Computed values

| compound | symmetry | case | functional | result | lab value |
|---|---|---|---|---|---|
| K2Hf3O6(O2) | P21/m, #11 | - | r²SCAN, harmonic | lowest optical phonon at Γ (negative if imaginary) by r2SCAN 64 cm⁻¹; highest phonon at Γ without the LO shift by r2SCAN 938 cm⁻¹; lowest phonon among the waves that double the cell (negative if imaginary) by r2SCAN 22 cm⁻¹; most imaginary phonon (negative, or 0 if there is none) by r2SCAN 0 cm⁻¹; top of the phonon spectrum by r2SCAN 940 cm⁻¹; mean phonon frequency by r2SCAN 322 cm⁻¹ | - |
| ZrTaB4 | R-3m, #166 | - | DFT (r2SCAN) | formation energy -0.87 eV per atom | - |
| KNaAl2Bi2Sb6 | Pmn21, #31 | - | r²SCAN+rVV10 | bulk modulus 26 GPa | - |
| half-Heusler ZrNiGe | F-43m | - | DFT (PBEsol) | volume 16.4 Å³ per atom | - |
| KCoO2 | R-3m, #166 | temperature: 300, grain: 20 | r²SCAN+U | lattice thermal conductivity in its best direction at 300 K by the Boltzmann equation in r2SCAN+U 41.20 W/(m K); mean lattice thermal conductivity with one isotope of each element at 300 K by the Boltzmann equation in r2SCAN+U 33.55 W/(m K); share of the heat-carrying phonons' scattering that is by four-phonon collisions at 300 K by the Boltzmann equation in r2SCAN+U 13.0 %; free path beyond which half of the heat is carried at 300 K by the Boltzmann equation in r2SCAN+U 30.5 nm; lattice thermal conductivity along a at 300 K by the Boltzmann equation in r2SCAN+U 41.20 W/(m K); lattice thermal conductivity along b at 300 K by the Boltzmann equation in r2SCAN+U 41.20 W/(m K) | - |
| Bi2Te3-type indium(III) telluride | - | - | rev-vdW-DF2 | volume 30.8 Å³ per atom | In2Te3 (F-43m): volume 35.18 Å³/atom (diffraction) |
| Cu12Al4Ge3SiS20 | P1 | - | DFT (r2SCAN) | change of the mean refractive index with pressure -10.41 10⁻³ per GPa; largest stress-optic coefficient 37.07 per TPa; largest acousto-optic figure of merit for longitudinal sound 47.10 10⁻¹⁵ s³/kg; largest Brillouin figure n⁷p²/ρv 294.8 10⁻⁹ m² s/kg | - |
| MgGa2N2 | P3m1 | - | hybrid DFT (HSE06) | calculated band gap 2.11 eV | - |